Calculated properties

HfZr2SiO8 in Pmm2, #25 was studied in SevenNet-0 (machine-learned potential) (remark: without LO-TO splitting), where its highest optical phonon frequency at Γ equals 709 cm^-1.
CdAs2 in I4122 (+1% biaxial strain in the (001) plane) was studied in DFT (PBEsol), where its average volume per atom equals 25.0 Å3/atom.
Within PBE+U, CaFe2O4-type NaCr2O4 is found to have a formation energy of -2.19 eV/atom.
4H-SiC in P63mc (-1% biaxial strain in the (0001) plane) was studied in GW (G₀W₀@PBE), where its calculated bandgap equals 3.00 eV. In experiments on unstrained SiC (4H, P63mc), the band gap is 3.2 eV (indirect).
CsLaAu4O8 in I-4, #82 was studied in MACE-MPA-0+D3(BJ) (machine-learned potential), where its compression modulus equals 100 GPa.
CuPt-ordered GaP0.5As0.5 (-1% axial strain in the [11-20] direction) was studied in DFT (PBE), where its calculated bandgap equals 0.70 eV. In experiments on unstrained GaP0.5As0.5 (alloy, F-43m), the band gap is 2.0 eV (300 K).
Within WC, Cs2PdI6 in I4/mmm, #139 (-0.5% biaxial strain parallel to (001)) is found to have a strain energy of 0.252 meV atom⁻¹ and a ⟨σ_∥⟩ (tension positive) of -0.176 GPa.
Within DFT (PBEsol), Hg2HfZrSi2 in P-3m1 is found to have a formation energy of -0.37 eV/atom.
BaAlSiH in P3m1 was studied in revPBE, where its average volume per atom equals 21.8 Å3/atom.
delafossite CuAlO2 in R-3m (-2.4% biaxial strain in the (0001) plane) was studied in DFT-LDA, where its strain energy equals 13.54 meV atom⁻¹ and its ⟨σ_∥⟩ (tension positive) equals -9.882 GPa.
MoSSe in P-6m2, #187 (-0.5% axial strain in the [11-20] direction) was studied in PBE+D3(BJ) (remark: doubtful), where its average electron effective mass equals 0.66 m₀.
trilithium tantalate (Li3TaO4) in Pmn21, #31 was studied in DFT (r2SCAN), where its d_max from Li to its first coordination shell equals 2.056 Å.
Within PBE+D3(BJ), W2Mo2S7Se in Pm, #6 ((001)-plane biaxial strain: -1.5%, cell clamped out of plane) is found to have a ⟨d_NN⟩ of 2.402 Å, a shortest Se–X distance (X in the first shell) of 2.509 Å and a d_max from Se to its first coordination shell of 2.515 Å.
Within GLLB-SC, Zn3SSe2 in P3m1, #156 (+1% strain along [1-100], no Poisson relaxation) is found to have an average electron effective mass of 0.15 m₀.
TiTaO4 in Cmmm, #65 (at the lattice parameters of YTaO4) was studied in DFT (PBEsol), where its calculated bandgap equals 0.00 eV.
Within GFN1-xTB (tight binding), InGa2ScN4 in P-42m is found to have an elastic tensor component C44 of 29.19 GPa.